Calculated properties

titanium dioxide (space group Pnma) was studied in GFN1-xTB (tight binding) (remark: doubtful: it relaxed to a cell whose proportions differ from the given one's by over 8%), where its V/N equals 14.8 Å3/atom. Experiment gives TiO2 (P42/mnm) a volume of 10.41 Å³/atom (diffraction).
lanthanum silver oxysulfide (space group P3m1) was studied in MACE-MPA-0 (machine-learned potential) (remark: doubtful), where its V/N equals 22.2 Å3/atom. Experimentally, LaAgOS (P4/nmm) has a volume of 18.74 Å³/atom (diffraction).
WFeSr3O7 (space group I4mm) was studied in PBE, where its V/N equals 13.8 Å3/atom.
Within PET-MAD-S 1.6 (machine-learned potential), KPb2PI2 (space group P-6m2) (at 2 GPa) is found to have a V/N of 32.7 Å3/atom.
Pt5La (space group P6/mmm) (uniaxially strained by -0.8% along [1-100]) was studied in optB88-vdW, where its V/N equals 19.1 Å3/atom. Experimentally, unstrained Pt5La (P6/mmm) has a volume of 18.42 Å³/atom (diffraction).
Ti2WNbO8 (space group Cm) (+0.5% (001) biaxial strain) was studied in CHGNet 0.3.0 (machine-learned potential), where its V/N equals 13.6 Å3/atom.
Within PET-OMat-S (machine-learned potential), L12 Pd3Au (space group Pm-3m) is found to have a V/N of 15.9 Å3/atom.
ScAl3C3 (space group P-6m2) was studied in PET-OMat-S (machine-learned potential), where its V/N equals 13.6 Å3/atom. In experiments on ScAl3C3 (P63/mmc), the volume is 11.68 Å³/atom (diffraction).
Al3GaPAs3 (space group Pmm2) was studied in GFN1-xTB (tight binding), where its V/N equals 22.0 Å3/atom.
Within Stillinger-Weber (force field), Cd4S3Se (space group Cm) is found to have a V/N of 25.5 Å3/atom.
WTiNa2O6 (space group R3) was studied in PBE, where its V/N equals 11.6 Å3/atom.
Within PBE+D3(BJ), Nb2S3Se (space group P3m1) is found to have a V/N of 19.3 Å3/atom.
wurtzite indium arsenide (space group P63mc) was studied in GFN1-xTB (tight binding), where its V/N equals 28.1 Å3/atom. When InAs (F-43m) is measured, the volume is 27.79 Å³/atom (diffraction).
TiInCN (space group P4/mmm) was studied in PBE, where its V/N equals 11.9 Å3/atom.
Within rev-vdW-DF2, GeBi4Te7 (space group P-3m1) (P = 4 GPa) is found to have a V/N of 30.6 Å3/atom.
TaWN2 (space group Cm) (+0.8% biaxial strain in the (001) plane) was studied in r2SCAN, where its V/N equals 12.4 Å3/atom.
rock salt titanium nitride (uniaxially strained by +1.5% along [001]) was studied in LDA, where its V/N equals 9.2 Å3/atom. In experiments on unstrained TiN (Fm-3m), the volume is 9.49 Å³/atom (diffraction).
Within r2SCAN+D4, tetragonal BiOBr (space group P4/nmm) is found to have a V/N of 21.1 Å3/atom. In the lab, BiOBr (P4/nmm) shows a volume of 20.64 Å³/atom (diffraction).
Within MACE-MPA-0 (machine-learned potential), technetium mononitride (space group Pm-3m) (P = 1.5 GPa) is found to have a V/N of 11.0 Å3/atom.
Within MACE-MPA-0 (machine-learned potential), Sr2SnNbO6 (space group P4/mmm) is found to have a V/N of 13.9 Å3/atom.
cubic potassium tantalate was studied in PBEsol, where its V/N equals 12.7 Å3/atom. As measured, it has a volume of 12.69 Å³/atom (298 K, diffraction).
GaAuSSe (space group Cm) (+1% (001) biaxial strain) was studied in PBE+D3(BJ), where its V/N equals 21.5 Å3/atom.
Within MACE-MPA-0 (machine-learned potential), ScIn3O6 (space group R-3) (R-3 ordered phase, 50% dissimilar pairs) is found to have a V/N of 12.9 Å3/atom.
Within PET-OMat-S (machine-learned potential), VNa2CS (space group P-6m2) is found to have a V/N of 20.1 Å3/atom.
Within PBEsol, Al2Ga3InN6 (space group Cm) (+2% (001) biaxial strain) is found to have a V/N of 12.0 Å3/atom.
SnZnO2 (space group Pm) was studied in PET-MAD-S 1.6+D3(BJ) (machine-learned potential), where its V/N equals 16.3 Å3/atom.
Within PBEsol, Hg5CdSe6 (space group P1) is found to have a V/N of 25.3 Å3/atom.
Within SevenNet-0 (machine-learned potential), rock salt sodium bromide (space group Fm-3m) (uniaxially strained by +2% along [001]) is found to have a V/N of 27.7 Å3/atom. When unstrained NaBr (Fm-3m) is measured, the volume is 26.64 Å³/atom (diffraction).
GeBi2S4 (space group R-3m) was studied in LDA (remark: doubtful: it relaxed to a cell whose proportions differ from the given one's by over 8%), where its V/N equals 21.3 Å3/atom.
Within PET-OMat-S (machine-learned potential), ZnCoO2 (space group P3m1) (+2.4% (0001) biaxial strain) is found to have a V/N of 12.7 Å3/atom.
Within MACE-MPA-0 (machine-learned potential), Sr2BiTaO6 (space group P4/mmm) is found to have a V/N of 15.6 Å3/atom.
RbCsSCl6 (space group P4/nmm) was studied in PET-MAD-S 1.6 (machine-learned potential), where its V/N equals 28.8 Å3/atom.